| Crystal | Symmetry | Theory | Result | experimental value |
|---|---|---|---|---|
| lanthanum iron oxide perovskite | Pnma, no. 62 | r2SCAN+U | bulk modulus 176 GPa | bulk modulus 170 GPa (powder, 290 K, high-pressure neutron diffraction to 5.5 GPa) |
| monoclinic fergusonite lutetium orthoniobate(010) surface | - | DFT (r2SCAN) | adsorption energy of H2O on a metal or metalloid ion -0.99 eV; adsorption energy of NH3 on a metal or metalloid ion -1.03 eV; adsorption energy of H2O on a metal or metalloid ion less that of NH3 0.05 eV | - |